Computed values

Within DFT (r2SCAN), In6N2P2SbAs [P3m1] (2/2 superlattice) (remark: doubtful: it includes the strain energy of another functional's geometry) is found to have a formation energy of -0.03 eV/atom.
Co2NiCu [P2/m] was studied in DFT-PBEsol, where its lattice constant a equals 4.247 Å, its lattice constant b equals 2.453 Å, its lattice constant c equals 4.306 Å, its density equals 9.402 g/cm³, its mean distance to the nearest neighbour equals 2.452 Å and its β of the conventional cell equals 109.0 °.
Within DFT-PBEsol, Sn2SSeTe2 [P3m1] (remark: doubtful: it includes the strain energy of another functional's geometry) is found to have a formation energy of -0.15 eV/atom.
Within DFT-PBE, TiCuNiAl [P4mm] is found to have a volume of 13.4 Å³/atom.
Mg2CdAsP [P-4m2] (2/2 superlattice) was studied in DFT-PBEsol, where its formation energy equals -0.36 eV/atom.
PtNiSi2 [Pmn21] was studied in DFT (LDA), where its density of states within about 0.4 eV of the Fermi level equals 0.271 states/eV per atom.
Within HSEsol, a nanosheet of MoS2 (180°-twisted bilayer, S-on-S stacking) is found to have an ionization potential of 6.16 eV.
Within DFT (LDA), a sheet of MoSeTe (two layers, parallel, Se over Te) (remark: doubtful) is found to have an electron affinity of 3.65 eV.
Within DFT (r2SCAN), ZrSnS3Te [P21] (4/4 superlattice) is found to have a density of 3.630 g/cm³, a mean distance to the nearest neighbour of 2.471 Å, a lattice constant a of 6.230 Å, a lattice constant b of 6.013 Å, a lattice constant c of 21.22 Å and a β of the conventional cell of 93.26 °.
InGaPAs [Pmm2] (1/1 superlattice) was studied in PBEsol+D3(BJ), where its bulk modulus equals 72 GPa.
Within DFT-PBEsol, Pt3PdSi2Ge2 [P1] (2/2 superlattice) is found to have a density of 11.99 g/cm³, a mean distance to the nearest neighbour of 2.445 Å, a lattice constant a of 5.638 Å, a lattice constant b of 6.038 Å, a lattice constant c of 7.265 Å and a mean distance from Si to its 8 nearest neighbours of 2.605 Å.
In the lab, AgGaSe2 (I-42d) shows a volume of 24.26 Å³/atom (diffraction). Within SevenNet-0 (machine-learned potential), chalcopyrite AgGaSe2 [I-42d] is found to have a volume of 25.8 Å³/atom.